MoSi₅C₆ (space group P3m1, trigonal) by PET-OMAD-S (machine-learned potential) -> frequency of the lowest Γ-point optical mode (negative values denote imaginary frequencies) 87.33 cm^-1
V8Pd (space group I4/mmm), at 4.5 GPa by DFT-PBEsol -> frequency of the lowest Γ-point optical mode (negative values denote imaginary frequencies) 150.7 cm^-1
LaCoCd₅ (space group P4/mmm, tetragonal) by DFT-PBEsol -> frequency of the lowest Γ-point optical mode (negative values denote imaginary frequencies) 23.21 cm^-1
CdZn5Se6 (space group R3m) by DFT-PBEsol -> frequency of the lowest Γ-point optical mode (negative values denote imaginary frequencies) 27.52 cm^-1, directionally averaged lattice thermal conductivity κ_L at 300 K 7.043 W m⁻¹ K⁻¹, basal-plane (⊥ c) lattice thermal conductivity at T = 300 K 7.872 W m⁻¹ K⁻¹, c-axis κ_lat at 300 K 5.385 W m⁻¹ K⁻¹, lattice thermal conductivity (κ_xx + κ_yy + κ_zz)/3 at 300 K with one isotope per element 7.272 W m⁻¹ K⁻¹; vs observed: CdZn5Se6 (alloy, F-43m): thermal conductivity = 3.946 W/(m K) (295 K, photopyroelectric diffusivity and effusivity)
MoBr₆ (space group P3̄1m, trigonal), under 4.5 GPa by DFT (LDA) -> frequency of the lowest Γ-point optical mode (negative values denote imaginary frequencies) 63.38 cm^-1
P (space group P2/m, monoclinic), -0.5% uniaxial strain parallel to [010] by HSE06+D3(BJ) -> frequency of the lowest Γ-point optical mode (negative values denote imaginary frequencies) 149.4 cm^-1
HgZn₃S₂Se₂ (space group Pm, monoclinic), +3% uniaxial strain parallel to [100] by DFT-PBEsol -> frequency of the lowest Γ-point optical mode (negative values denote imaginary frequencies) 33.32 cm^-1
Sr₄CaS₅ (space group I4/mmm, tetragonal) by DFT-r2SCAN -> frequency of the lowest Γ-point optical mode (negative values denote imaginary frequencies) 55.66 cm^-1, directionally averaged lattice thermal conductivity κ_L at 300 K 7.792 W m⁻¹ K⁻¹, basal-plane (⊥ c) lattice thermal conductivity at T = 300 K 8.693 W m⁻¹ K⁻¹, lattice thermal conductivity (κ_xx + κ_yy + κ_zz)/3 at 300 K with one isotope per element 7.854 W m⁻¹ K⁻¹
La4Pd2Zn2BC (space group I4/mmm), -2.4% uniaxial strain along [100] by PET-MAD-S 1.6 (machine-learned potential) -> frequency of the lowest Γ-point optical mode (negative values denote imaginary frequencies) 20.55 cm^-1
BiAuOSe (space group Cmme, orthorhombic), in the unit cell of YAuOSe by DFT-r2SCAN -> frequency of the lowest Γ-point optical mode (negative values denote imaginary frequencies) 20.02 cm^-1
HgZnCdSe3 (space group Cc), -1% uniaxial strain along [010] by Stillinger-Weber (force field) -> frequency of the lowest Γ-point optical mode (negative values denote imaginary frequencies) 60.84 cm^-1
Pt₃TeS₅ (space group Cm, monoclinic), [010] axis strained by +3%, remaining dimensions unchanged by rVV10 -> frequency of the lowest Γ-point optical mode (negative values denote imaginary frequencies) 56.05 cm^-1
Li₃AgBr₄ (space group I4̄2m, tetragonal) by DFT-PBEsol -> frequency of the lowest Γ-point optical mode (negative values denote imaginary frequencies) 39.70 cm^-1, average high-frequency dielectric constant 3.224, polarization-averaged long-wavelength refractive index 1.796, birefringence Δn (n_e − n_o) -0.005
Rh4Bi4Se3S (space group R3), +1.6% uniaxial strain along [11-20], other dimensions held by DFT-r2SCAN -> frequency of the lowest Γ-point optical mode (negative values denote imaginary frequencies) 78.16 cm^-1
ZnCd₃SSe₂Te (space group Cm, monoclinic), +2% uniaxial strain parallel to [010] by DFT-r2SCAN -> frequency of the lowest Γ-point optical mode (negative values denote imaginary frequencies) 33.65 cm^-1
Hf₂PdSi₂ (space group Immm, orthorhombic), under 3 GPa by PET-OMat-S (machine-learned potential) -> frequency of the lowest Γ-point optical mode (negative values denote imaginary frequencies) 94.32 cm^-1